DFT results

Calculations on Hf3Nb2Si3 [P63/mcm] with DFT-PBE yield a formation energy from the elements of -0.8 eV atom⁻¹. Calculations on CrO6P2 [C2/c] with r2SCAN+U yield a magnetization M of 0.0 Bohr magnetons per atom. With G0W0 with the Bethe-Salpeter equation (from r2SCAN), we obtain for Cl6LuY [R3] a lowest direct exciton energy (G0W0+BSE) of 6.48 eV and a computed excitonic binding energy entering the optical bandgap of 1.64 eV. With DFT-PBE, we obtain for ClCr2CuS3 [R-3m] a computed direct band gap of 0.57 eV. Calculations on Cl5PbY [C2] with r2SCAN+rVV10 yield a ρ of 4.51 g/cm3, an energy relative to competing phases of 20 meV/atom and a cohesive energy of 4.15 eV atom⁻¹. With DFT-PBE, we obtain for Ba2CsN2O8TaW2 [P4/mmm] a ρ of 7.12 g/cm3, an energy relative to competing phases of 85 meV/atom and a cohesive energy of 6.25 eV atom⁻¹. With DFT-r2SCAN, we obtain for NaZr2Zn6 [P6/mmm] a formation energy from the elements of -0.2 eV atom⁻¹. Calculations on AuCl2Li [R-3m] with PBEsol, on the structure from HSE06+D3, of the electrons alone yield an index of refraction (GGA-PBEsol) of 2.081 and a Δn (PBEsol) of 0.218. Calculations on EuB3O6 [C2/c] with DFT-r2SCAN yield a cell volume per atom of 10 A^3/atom. Experimentally, EuB3O6 (C2/c) has a volume of 9.87 Å³/atom (293 K, diffraction). With r2SCANh, we obtain for Mg3P2 [Pn-3m] a magnetization M of 0.0 Bohr magnetons per atom. With DFT-r2SCAN, we obtain for Al2Y [Fd-3m] a cell volume per atom of 20 A^3/atom. Calculations on InLiSe4Zn2 [P-42m] with DFT-r2SCAN yield a magnetization M of 0.0 Bohr magnetons per atom. Calculations on cubic perovskite CaF3Rb with DFT-r2SCAN yield a ρ of 3.44 g/cm3, an energy relative to competing phases of -16 meV/atom and a cohesive energy of 4.81 eV atom⁻¹. Experimentally, it has a density of 3.429 g/cm³ (cubic perovskite, 298 K, X-ray density). Calculations on Ag3IS [Pmc21] with rev-vdW-DF2 yield a cell volume per atom of 23 A^3/atom. In the lab, Ag3IS (R3) shows a volume of 23.06 Å³/atom (diffraction). With DFT-r2SCAN, we obtain for HfRh [Pm-3m] a cell volume per atom of 17 A^3/atom. Experiment gives it a volume of 16.80 Å³/atom (diffraction). Calculations on Cl4Cs4MnSe [P-4m2] with r2SCAN+rVV10 yield a largest atom-resolved magnetic moment of 4.16 μB, a magnetization of 0.00 T and a ferromagnetic stabilization energy relative to the lowest competing magnetic order of -111 meV per magnetic atom.